Computed values

PET-OMAD-S (machine-learned potential) gives TiNb2B6 [R-3m, no. 166] a wavenumber of the lowest-lying optical phonon at the Brillouin zone centre (negative if imaginary) of 222.5 cm^-1.
LDA gives HfTa2C3 [Immm] a formation enthalpy of -0.82 eV per atom.
HSE06 predicts that LaMnSi [P4/nmm, no. 129] (using the LaMnGe cell parameters) (remark: doubtful) has a wavenumber of the lowest-lying optical phonon at the Brillouin zone centre (negative if imaginary) of 100.1 cm^-1.
PET-OMAD-S (machine-learned potential) gives Mg2YSi2 [P4/mmm] (+1.6% biaxial strain in the (001) plane, other dimensions held) (remark: without LO-TO splitting) a maximum zone-center phonon frequency (no LO-TO splitting) of 470 cm^-1.
r2SCAN predicts that InAlP2 [P3m1, no. 156] (biaxial ε_∥ = -1.5%, (0001) plane) has an energy relative to the unstrained structure of 5.699 meV per atom and an avg. in-plane stress (+ = tension) of -2.699 GPa.
M05-2X predicts that Zr4Fe2Pt2Bi3Sb [C2, no. 5] has a computed band gap of 3.50 eV.
PBEsol gives AgCuGa [Cc, no. 9] a bulk resistivity at room temperature of 9.6 μΩ-cm.
r2SCAN predicts that TaNbWMo3 [Pm] has an EPC constant λ of 0.236 and an electronic mean free path at room temperature of 19.15 nm.
optB86b-vdW gives Cu2MoBr6 [R-3, no. 148] (biaxial ε_∥ = -2.4%, (0001) plane) a magnetization M of 0.22 μ_B/atom.
PET-MAD-S 1.6 (machine-learned potential) predicts that Ba2In [I4/mcm] has an elastic constant C44 of 9.53 GPa, a VRH Poisson's ratio of 0.256, a speed of sound (longitudinal, polycrystalline) of 2.469 km s⁻¹, a transverse sound velocity v_t of the polycrystalline aggregate of 1.413 km s⁻¹ and an elastic Debye temperature θ_D of 128.7 K.
vdW-DF3-opt2 predicts that Cu4Al [C2/m, no. 12] (remark: doubtful: it includes the strain energy of another functional's geometry) has a formation enthalpy of -0.15 eV per atom.
HSE06 predicts that Li6AsP [P-6m2, no. 187] has a computed min. direct gap of 2.792 eV.
HSE12 gives YAlCO [R-3m, no. 166] (remark: without LO-TO splitting) a maximum zone-center phonon frequency (no LO-TO splitting) of 786 cm^-1.
r²SCAN+SOC gives HfZr2 [P6/mmm] a V/N of 22.6 Å^3/atom.
PBEsol predicts that GeCu2O4 [C2/c, no. 15] (+2.4% axial strain along [100] at fixed cross-section) has a largest single-site spin moment (m_max) of 0.551 Bohr magnetons, an energy relative to the unstrained structure of 5.970 meV per atom and a stress along the uniaxial loading direction (positive for tension) of 7.207 GPa. In experiments on GeCu2O4 (I41/amd), the ordered moment is 0.89 μB (for Cu, roughly, at 2 K, by neutron diffraction, on a powder).
PBEsol on HSE06 bands + SOC gives rutile germanium(IV) oxide [P42/mnm, no. 136] (biaxial ε_∥ = -1%, (110) plane) an isotropic average of the electron mobility at room temperature of 402.1 cm² V⁻¹ s⁻¹, an average in-plane electron mobility at room temperature (strain plane) of 425.8 cm² V⁻¹ s⁻¹ and an electron mobility perpendicular to the strained plane at room temperature of 354.8 cm² V⁻¹ s⁻¹.